DFT-r2SCAN gives Ba₂CaNbO₆ (space group C2/m, no. 12) an average volume per atom of 15.4 A^3/atom. DFT-r2SCAN predicts that YbCeSe3 (space group Cmcm) has an average volume per atom of 26.2 A^3/atom. As measured, it has a volume of 25.98 Å³/atom (diffraction). PET-OMAD-S (machine-learned potential) predicts that TaTiNb₄Ge₄ (space group P4/m, no. 83) has an average volume per atom of 16.2 A^3/atom. DFT-PBEsol gives Fe₃PdPt₃Ni₂ (space group Cm, no. 8) an average volume per atom of 12.9 A^3/atom. DFT-PBEsol gives Fe₂NiB (space group Pnma, no. 62) an average volume per atom of 9.3 A^3/atom. DFT-PBEsol predicts that Cu₆Ru₆Nb₃Ir (space group P3m1, no. 156) has an average volume per atom of 13.5 A^3/atom. WC predicts that ordered Hg₀.₅Zn₀.₅Se (space group I-42d, no. 122) has an average volume per atom of 25.9 A^3/atom. DFT-PBEsol predicts that Y₅Te (space group P4/mmm, no. 123) has an average volume per atom of 29.4 A^3/atom. PET-MAD-S 1.6 (machine-learned potential) gives Y₃Zn (space group Cmmm, no. 65) an average volume per atom of 28.1 A^3/atom. DFT-HSE06 gives Yb4Ni8Sn3Pb (space group P4/mmm) an average volume per atom of 17.8 A^3/atom. DFT (LDA) gives InSb₃Te₆ (space group Pm, no. 6) an average volume per atom of 31.0 A^3/atom. PET-MAD-S 1.6 (machine-learned potential) predicts that SnSb3 (space group R-3m) has an average volume per atom of 30.9 A^3/atom. DFT-HSE06 predicts that Ti₃Nb₂Cr₂ (space group C2/m, no. 12) has an average volume per atom of 15.5 A^3/atom. DFT-HSE06 predicts that HfZr₂SnO₈ (space group P-42m, no. 111) has an average volume per atom of 11.1 A^3/atom. PET-MAD-S 1.6 (machine-learned potential) gives Sr₂Zn₃ (space group Cmce, no. 64) an average volume per atom of 25.9 A^3/atom. DFT-PBEsol gives Ru₄Ir₃RhCo₂ (space group C2, no. 5) an average volume per atom of 13.0 A^3/atom. DFT-r2SCAN gives ZrHgS₂ (space group R-3m, no. 166) an average volume per atom of 26.0 A^3/atom. DFT-r2SCAN predicts that ordered Zn₀.₇₅Hg₀.₂₅S₀.₇₅Te₀.₂₅ (space group Amm2, no. 38) has an average volume per atom of 23.2 A^3/atom. MACE-MPA-0 (machine-learned potential) predicts that Hf₅MoCu₂ (space group Fmmm, no. 69) (remark: doubtful: it relaxed to a cell whose proportions differ from the given one's by over 8%) has an average volume per atom of 18.7 A^3/atom. HSE06+D3(BJ) predicts that PtNb₂S₄Se₂ (space group C2/m, no. 12) has an average volume per atom of 18.7 A^3/atom. DFT-PBEsol gives Hf2CSi (space group P63/mmc) an average volume per atom of 15.1 A^3/atom. PET-OMat-S (machine-learned potential) gives Pd₁₀AgAu (space group P4/mmm, no. 123) an average volume per atom of 15.7 A^3/atom. DFT-PBEsol predicts that Ti₅Zn₄Al (space group P4/mmm, no. 123) has an average volume per atom of 15.0 A^3/atom. HSE06+D3 gives AlInSe5 (space group Cc) an average volume per atom of 27.3 A^3/atom.